{"formula": "NbWSi2C4", "sg": "P3m1", "case": "(11-20) surface, 6.3 Å film", "xc": "r²SCAN+SOC", "remark": "doubtful: it includes the strain energy of another functional's geometry", "E_surf [J/m^2]": 1.96}
{"formula": "MnFeAl2", "sg": "Fm-3m", "case": "neutral vacancy on the aluminum sublattice (VAl), 32-atom cell", "xc": "HISS", "remark": "doubtful", "total magnetization of the cell [Bohr magnetons]": 47.69}
{"formula": "LaCu3Ge2", "sg": "P63/mmc", "case": "substitutional silicon on the germanium site (SiGe), 1 in 12", "xc": "MS1", "remark": "doubtful: it includes the strain energy of another functional's geometry", "substitutional energy [eV]": 0.27}
{"formula": "stannite copper cadmium tin selenide", "sg": "I-42m", "case": "substitutional silicon on the selenium site (SiSe), 1 in 16", "xc": "SevenNet-0 (machine-learned potential)", "substitutional energy [eV]": 1.84}
{"formula": "Pb4SnS4Se", "sg": "C2/m", "case": "neutral hydrogen interstitial (H_i), 30-atom cell, from the pure elements", "xc": "r²SCAN+rVV10", "formation energy [eV]": 1.56}
{"formula": "BaSn2Te3", "sg": "Pmc21", "xc": "DFT-PBEsol", "electron effective mass m* [m0]": 0.23}
{"formula": "TaPt2Ni (100)", "sg": "Pmmn", "case": "4.4 Å film", "xc": "DFT-HSE06", "work function [eV]": 5.13}
{"formula": "Sn5Te7", "sg": "P-3m1", "case": "substitutional antimony on the tin site (SbSn) (site 3 of 3), 5% Sb", "xc": "DFT (LDA)", "D(E) averaged from about 0.4 eV below to about 0.4 eV above E_F [states/eV per atom]": 0.503}
{"formula": "monoclinic Pt3Si", "case": "substitutional gold on the platinum site (AuPt) (site 1 of 3), 1 in 24", "xc": "DFT-r2SCAN", "substitutional energy [eV]": 0.94}
{"formula": "Ti4TaAl5 (110)", "sg": "P4/mmm", "case": "7.9 Å film", "xc": "r²SCAN+SOC", "remark": "doubtful: it includes the strain energy of another functional's geometry", "E_surf [J/m^2]": 1.88}
{"formula": "Pd2Ni", "sg": "I4/mmm", "case": "(001) surface, 10.9 Å film", "xc": "DFT-PBEsol", "E_surf [J/m^2]": 1.81}
{"formula": "Sr3Ir4Ga4", "sg": "I-42m", "xc": "DFT-r2SCAN", "D(E) averaged from about 0.4 eV below to about 0.4 eV above E_F [states/eV per atom]": 0.528}
{"formula": "SrPt2In2", "sg": "P-1", "case": "substitutional gallium on the indium site (GaIn) (4-fold site), 1 in 12", "xc": "DFT-r2SCAN", "substitutional energy [eV]": -0.08}
{"formula": "magnesium metagermanate ilmenite", "case": "substitutional tellurium on the magnesium site (TeMg), 1 in 8", "experiment": "undoped MgGeO3 (Pbca): optical gap = 5.68 eV (polycrystal, 295 K, diffuse reflectance)", "xc": "vdW-DF3-opt1", "remark": "doubtful", "calculated maximum gap around the Fermi energy [eV]": 2.171}
{"formula": "KNaAu2Se2", "sg": "Amm2", "case": "neutral sodium self-interstitial (Na_i), 24-atom cell", "xc": "DFT-r2SCAN", "max. displacement of host atoms [Å]": 1.576}
{"formula": "thallium hexafluorogermanate", "sg": "P-3m1", "xc": "DFT (LDA)", "calculated VBM–CBM gap [eV]": 4.53}